formula  space group  observed  method  result
Fe6Ge2Si  P-62m  -  DFT-r2SCAN  site moments (Ge) -0.10 μB; site moments (Si) -0.11 μB
NiTeF2  P2/c  -  r2SCAN+rVV10  site moments (Ni) 1.72 μB; site moments (F) 0.11 μB
CeAgAu  P-6m2  -  DFT-r2SCAN  site moments (Ce) 1.14 μB
barium nickel oxide (Ba2NiO4)  I4/mmm  -  DFT-r2SCAN  site moments (Ni) 0.70 μB
NpBr4 (neptunium(IV) bromide)  C2/m  -  r2SCAN+rVV10  site moments (Np) 2.93 μB
NaCrP2Se6  C2  -  r2SCAN+rVV10  site moments (Cr) 2.89 μB
silver copper nickel fluoride (AgCuNi2F8)  Cmmm  -  DFT-r2SCAN  site moments (Ag) -0.37 μB; site moments (Cu) -0.89 μB; site moments (Ni) 1.64 μB
lanthanum cobalt manganese oxide (La4Co3MnO12)  P-1  -  DFT-r2SCAN  site moments (Mn) 2.62 μB
orthorhombic MnCoSi  -  ordered moment 2.2 μB (for Mn, roughly, in the non-collinear state), ordered moment 0.4 μB (for Co, 4.2 K, neutron diffraction)  DFT-r2SCAN  site moments (Mn) 3.36 μB; site moments (Co) 0.83 μB; site moments (Si) -0.10 μB
bismuth magnesium manganese oxide (BiMg2MnO6)  R3  -  DFT-r2SCAN  site moments (Bi) -0.08 μB; site moments (Mn) 2.41 μB
intermetallic Ba4RhAu  C2/c  -  r2SCAN+rVV10  site moments (Rh) 0.03 μB
strontium rhodium nitride (Sr6RhN)  C2/m  -  r2SCAN+rVV10  site moments (Rh) 0.07 μB
Ba7Fe(BO3)6  P-1  -  DFT-r2SCAN  site moments (Fe) 3.31 μB
calcium vanadium oxide (CaVO3)  R-3c  -  DFT-r2SCAN  site moments (V) 0.82 μB
silver lead iridium bromide (Ag2PbIrBr8)  P2/m  -  r2SCAN+rVV10  site moments (Ag) 0.04 μB; site moments (Ir) 0.08 μB
UHTeBr  R3m  -  r2SCAN+rVV10  site moments (U) 1.79 μB; site moments (Te) -0.18 μB; site moments (Br) -0.04 μB
AgNi(SO4)2  P-1  -  DFT-r2SCAN  site moments (Ag) -0.46 μB; site moments (Ni) 1.64 μB
BaYCoMnO5  Pm  -  DFT-r2SCAN  site moments (Co) -2.17 μB; site moments (Mn) 3.39 μB
HfTaMn2  P4/mmm  -  DFT-r2SCAN  site moments (Hf) -0.13 μB; site moments (Ta) -0.19 μB; site moments (Mn) 0.55 μB
nickel iridium oxide (NiIrO4)  I41md  -  DFT-r2SCAN  site moments (Ni) 1.07 μB; site moments (Ir) -0.07 μB
Ba2RuIrSi2  P-4m2  -  r2SCAN+rVV10  site moments (Ba) 0.07 μB
La8CN3  C2/m  -  r2SCAN+rVV10  site moments (C) -0.04 μB
PaSiBr  R-3m  -  r2SCAN+rVV10  site moments (Pa) 0.82 μB
gallium chromium tin oxide (GaCrSnO6)  P42nm  -  r2SCAN+U  site moments (Cr) 1.15 μB